revPBE+D3 run on galaxite (manganese(II) aluminate) (remark: D3 may have made this false) finished: formation energy = -2.58 eV/atom; vs expt.: formation enthalpy = -2100 kJ/mol (298 K, thermochemical tables)
B3LYP run on TaCl3 (space group C2/m) (remark: it relaxed far from the starting structure) finished: spin moment of Ta = 0.00 μB
HSEsol run on sulvanite (Cu3VS4) finished: highest phonon at Γ with LO-TO splitting = 484 cm⁻¹
r²SCAN+U run on α-diiron trioxide finished: bulk modulus = 215 GPa; vs expt.: bulk modulus = 227 GPa
LAK run on Ag8GeS6 (space group Pna21), on the r2SCAN structure finished: calculated band gap = 1.31 eV; vs expt.: band gap = 1.39 eV (single crystal, photocurrent quantum yield spectra)
DFT-HSE06 run on KSbSe2 (space group P-1, triclinic) (remark: it relaxed far from the starting structure) finished: formation energy = -0.77 eV/atom
revTPSS run on cementite (triiron carbide) (space group Pnma, orthorhombic) finished: volume = 9.2 Å³/atom; vs expt.: volume = 9.66 Å³/atom (4 K, diffraction)
optB88-vdW run on RbBiGeS4 (space group P21/c, monoclinic) finished: volume = 27.4 Å³/atom; vs expt.: volume = 27.41 Å³/atom (153 K, diffraction)
G0W0 and the Wannier-Mott model, for the lowest exciton, which may be dark or indirect run on rutile tin(IV) oxide, based on the r2SCAN crystal structure (remark: with the binding by the Wannier–Mott model) finished: calculated optical gap = 3.16 eV; vs expt.: band gap = 3.5 eV (approximate)
revPBE run on Yb2Ni12P7 (space group P-6) finished: longitudinal speed of sound = 5.44 km/s, transverse speed of sound = 2.76 km/s, Debye temperature = 395 K
MS2 run on Bi6Cu3S10I (space group Pnma, orthorhombic) finished: formation energy = -0.30 eV/atom
rVV10 run on T′-neodymium copper oxide (remark: without LO-TO splitting) finished: highest zone-center phonon frequency = 493 cm-1; vs expt.: highest zone-centre phonon = 510 cm⁻¹ (single crystal, 300 K, infrared reflectance)
PBE0 run on D03 triiron silicide (remark: in the listed cell's axes, as a mean over any domains of the calculated R-3m structure) finished: elastic constant C11 = 180 GPa, elastic constant C12 = 98.4 GPa, elastic constant C13 = 98.4 GPa, elastic constant C33 = 180 GPa, elastic constant C44 = 137 GPa, elastic constant C66 = 137 GPa; vs expt.: C11 = 232 GPa (single crystal, 293 K, ultrasonic), C12 = 156.27 GPa (DO3), C44 = 135.55 GPa (DO3)
HSEsol run on CsBiGeS4 (space group P21/c) finished: formation energy = -0.73 eV/atom
PET-MAD, harmonic, on a structure that the potential relaxed and DFT didn't run on rock-salt lead monoselenide (space group Fm-3m, cubic) finished: TO phonon at Γ = 46.5 cm⁻¹; vs expt.: zone-centre TO phonon = 44 cm⁻¹ (300 K)
r²SCAN+D4 run on FeB-type hafnium monosilicide finished: lattice constant a = 6.852 Å, lattice constant b = 3.765 Å, lattice constant c = 5.217 Å; vs expt.: a = 6.889, b = 3.772, c = 5.223 Å (diffraction, on the paper's own axes)
r²SCANh run on goslarite (ZnSO4·7H2O) finished: lattice constant a = 6.710 Å, lattice constant b = 11.805 Å, lattice constant c = 11.974 Å
vdW-DF3-opt2 run on Ba4Ru3O10 (space group Cmce, orthorhombic) finished: lattice constant a = 5.746 Å, lattice constant b = 13.255 Å, lattice constant c = 13.029 Å; vs expt.: a = 5.759, b = 13.228, c = 13.034 Å (single crystal, 20 K, synchrotron single-crystal X-ray diffraction, on the paper's own axes)
vdW-DF3-opt2 run on SnGeS3 (space group P21/c, monoclinic) finished: volume = 24.1 Å³/atom; vs expt.: volume = 24.47 Å³/atom (diffraction)
vdW-DF2 run on Ba4Ag3Ge20 (space group Pm-3n) finished: volume = 27.6 Å³/atom; vs expt.: volume = 23.59 Å³/atom (diffraction)
r²SCAN+rVV10 run on K2CuIn3Se6 (space group C2/c, monoclinic) finished: volume = 28.8 Å³/atom; vs expt.: volume = 28.88 Å³/atom (293 K, diffraction)
vdW-DF-cx run on Ag (metallic silver) finished: elastic constant C33 = 140 GPa, elastic constant C44 = 53.1 GPa, elastic constant C66 = 53.1 GPa; vs expt.: C44 = 46.1 GPa (A1, single crystal, 298 K, adiabatic)
DFT-PBEsol run on filled skutterudite LaOs4Sb12 finished: lattice constant a = 9.307 Å; vs expt.: a = 9.308 Å
HSE06, corrected for spin-orbit coupling run on Ba2V4Te3O18 (space group C2/c, monoclinic) finished: calculated least direct gap = 4.35 eV